r2SCAN+rVV10 gives Hf2ZrSSe3Te2 in Cm (remark: doubtful: the gap is so narrow that the bands may be crossed or inverted) a theoretical band gap of 0.13 eV.
HSE12s gives Ca6SiGeO2 in Fm-3m a theoretical band gap of 0.47 eV. As measured, Ca6SiGeO2 (alloy, Pnma) has a band gap of 0.84 eV (diffuse reflectance).
DD-r2SCANH gives Fr3CuAg2Sb2 in C2/m a theoretical band gap of 2.10 eV.
r2SCAN gives the (010) surface of Rb2WF4Cl2 in C2/m (6.2 Å film) a theoretical band gap of 0.23 eV.
r2SCAN gives Mg7ScRh2Ag6 in I4mm a theoretical band gap of 0.00 eV.
HSE06 predicts that the (11-20) face of Zr4AlC2Sb in P-6m2 (8.3 Å slab) has a theoretical band gap of 0.00 eV.
r2SCAN predicts that BaBiLiSSe2 in Cmcm has a theoretical band gap of 1.69 eV.
HSE06 gives the (0 1 0) face of NbWMo4 in Cmm2 (4.5 Å slab) a theoretical band gap of 0.00 eV.
PBEsol+DMFT gives TaNb2Al in P4/mmm a theoretical band gap of 0.00 eV.
HSE06 gives the (0 0 1) face of LaPt2Ge in Cmcm (12.5 Å slab) a theoretical band gap of 0.00 eV.
HSE06 predicts that the (0 1 0) face of Ag2S3 in Fdd2 (12.3 Å slab) has a theoretical band gap of 2.40 eV.
r2SCAN+D3(BJ)-ATM gives the (1 1 0) face of La4AgIn in P4/mmm (8.3 Å slab) a theoretical band gap of 0.00 eV.